Task: estimate the r²SCAN result for AlGaO₃ (space group R32).
Answer: theoretical band gap 4.48 eV
Measurements on AlGaO3 (alloy, R-3c) find a band gap of 6.45 eV (film, XPS energy-loss onset).

Task: estimate the GGA-PBEsol result for A7 antimony (shear strain of +6.75% between the [0001] and [11̄00] directions).
Answer: total energy per atom referenced to zero strain 16.41 meV atom⁻¹, tangential stress 2.462 GPa and average electron speed at the Fermi level 6.244 10⁵ m/s

Task: estimate the r²SCAN result for Co₄C₂AsCl (space group P6̄m2).
Answer: electronic density of states near the Fermi level (within about 0.2 eV) 0.397 states/eV per atom

Task: estimate the GGA-PBEsol result for Co₄ZrSrAs₄ (space group C2/m) (opposite spins on successive (110) layers).
Answer: mean atomic volume 15.2 A^3/atom

Task: estimate the GFN1-xTB (tight binding) result for Ga₇P₅As₂ (space group R3m).
Answer: G_Hill 35.22 GPa, polycrystalline Young's modulus (Hill) 89.65 GPa, elastic stiffness coefficient c11 118.4 GPa, elastic stiffness coefficient c12 43.94 GPa, elastic stiffness coefficient c13 35.28 GPa and elastic stiffness coefficient c33 125.8 GPa

Q: What does GGA-PBEsol give for Ta2NbC3 (space group Immm) (on the lattice of Ta2VC3)?
A: The electronic density of states near the Fermi level (within about 0.2 eV) is 0.291 states/eV per atom.

Task: estimate the GGA-PBE result for cubic lanthanum aluminate (space group Pm3̄m).
Answer: G_Hill 129.3 GPa, polycrystalline Young's modulus (Hill) 317.1 GPa, elastic stiffness coefficient c11 329.3 GPa, elastic stiffness coefficient c12 124.8 GPa and elastic stiffness coefficient c44 151.3 GPa

Task: estimate the DFT-LDA result for 1T-PtSe2 (space group P-3m1) (-3% uniaxial strain along [1-100]).
Answer: electronic density of states near the Fermi level (within about 0.2 eV) 0.256 states/eV per atom, total energy per atom referenced to zero strain 8.127 meV atom⁻¹ and longitudinal stress in uniaxial tension (+) or compression (−) -4.236 GPa

Q: What does PET-OMat-S (machine-learned potential) give for DyHf2Zr (space group Pmm2)?
A: The ΔHf is 0.08 eV atom⁻¹.

Q: What does LAK give for hcp Ni (space group P63/mmc) (remark: doubtful: it includes the strain energy of another functional's geometry)?
A: The total energy with respect to the body-centered cubic phase is -78.84 meV atom⁻¹.

Q: What does HSE06@PBE give for ordered Cd₀.₈Zn₀.₂Se (space group Imm2)?
A: The theoretical minimum vertical band gap is 1.351 eV.

Task: estimate the HSE06@PBE result for AgRbGeF₆ (space group P3m1).
Answer: theoretical band gap 5.05 eV